{"compound": "ZnIn2SnAs4", "space_group": "I-42m", "system": "interstitial C", "method": "the study of a defect (r²SCAN+rVV10, against HSE06's band edges)", "formation energy of the defect with the Fermi level at mid-gap, under growth conditions that favour it [eV]": 4.40, "formation energy of the interstitial with the Fermi level at midgap, referenced to the pure element [eV]": 4.40}
{"compound": "Co", "space_group": "Fm-3m", "system": "interstitial H", "method": "r²SCAN", "E_bind (single H interstitial) [eV]": -0.40, "relaxation volume of one H interstitial [Å3]": 2.4, "difference in total cell magnetic moment (with minus without one interstitial H atom) [μ_B]": -0.31, "loss of net moment upon insertion of a single hydrogen atom [μ_B]": 0.31}
{"compound": "SrAl4", "space_group": "I4/mmm", "system": "(100) surface", "method": "r²SCAN", "γ_surf [J/m²]": 0.85}
{"compound": "PbTi2O6", "space_group": "C2/m", "method": "r²SCAN+rVV10", "net spin moment [Bohr magnetons per atom]": 0.00}
{"compound": "SrGe7P10", "space_group": "P1", "method": "HSE", "theoretical E_g^dir [eV]": 1.54, "theoretical energy gap including spin-orbit interaction [eV]": 1.32}
{"compound": "YCuOSe", "space_group": "P4/nmm", "method": "r²SCAN", "bulk modulus K [GPa]": 91}
{"compound": "pyrochlore Mn2Sc2O7", "system": "(110) face, slab: large", "method": "r²SCAN", "ΔE_ads(OH) at the r²SCAN level [eV]": 0.93}
{"compound": "SrFeIrO6", "space_group": "P312", "method": "r²SCAN", "remark": "the crystal is unstable", "decomposition energy per O2 released [eV per molecule]": -0.29}
{"compound": "Sr3WN4", "space_group": "Pmn21", "method": "r²SCAN", "net spin moment [Bohr magnetons per atom]": 0.00}
{"compound": "MnFe6Ga6", "space_group": "Immm", "system": "(010) surface", "method": "RPBE", "RPBE molecular adsorption energy of H2O [eV]": -0.15}
{"compound": "HfZr5C4", "space_group": "C2/m", "system": "(11-2) face", "method": "r²SCAN", "work function Φ [eV]": 3.38}
{"compound": "praseodymium(III) arsenate", "space_group": "I41/a", "method": "the Hubbard-I limit (on PBEsol, with multiplets scaled to measurement)", "valence of the f ion in the Hubbard-I limit": 3, "VB → f electron transfer energy in the Hubbard-I limit [eV]": 5.8}
{"compound": "α-gallium(II) telluride", "system": "start: r²SCAN", "method": "GW (G₀W₀@r²SCAN)", "theoretical energy band gap [eV]": 1.94, "observed": "band gap 1.66 eV (layered, 300 K)"}
{"compound": "Hf3C2N", "space_group": "P-3m1", "system": "(10-13) face", "method": "GGA-PBEsol", "work function Φ [eV]": 3.55}
{"compound": "ZrFe5Si3", "space_group": "P63/m", "method": "r²SCAN", "volume [Å³/atom]": 13.0}
{"compound": "Cu2InBSe4", "space_group": "I-4", "system": "(102) surface", "method": "r²SCAN+rVV10", "γ_surf [J/m²]": 0.53}
{"compound": "Bi7V8ReO32", "space_group": "P1", "method": "HSEsol", "remark": "the magnetic order is undecided", "net spin moment [Bohr magnetons per atom]": 0.08}
{"compound": "ThSnGe", "space_group": "Cmcm", "system": "(131) face", "method": "r²SCAN+rVV10", "γ_surf [J/m²]": 1.22}
{"compound": "Cu8Ge", "space_group": "I4/mmm", "system": "(301) face", "method": "r²SCAN", "γ_surf [J/m²]": 1.36}
{"compound": "tetragonal diruthenium trisilicide", "method": "r²SCAN+rVV10", "D_calc [g/cc]": 6.96, "energy relative to competing phases [meV atom⁻¹]": 27, "cohesive energy (E_coh) [eV/atom]": 6.17, "observed": "density 6.96 g/cm³ (tetragonal, 300 K)"}
{"compound": "TaNi7P2", "space_group": "I4/mmm", "system": "(001) surface", "method": "RPA, on RPBE's structures", "CO adsorption energy (RPA) [eV]": -1.25}
{"compound": "CaHf3N4", "space_group": "P63/mmc", "system": "(10-10) face", "method": "GGA-PBEsol", "work function Φ [eV]": 2.46}
{"compound": "LuGa2", "space_group": "Cmmm", "method": "r²SCAN", "net spin moment [Bohr magnetons per atom]": 0.00}
{"compound": "chalcopyrite CuBSe2", "space_group": "I-42d", "system": "point defect Hg_B", "method": "r²SCAN, against HSE06's band edges", "E_A − E_V [eV]": 0.13, "distance of the deepest charge transition level from the closer band edge [eV]": 0.13}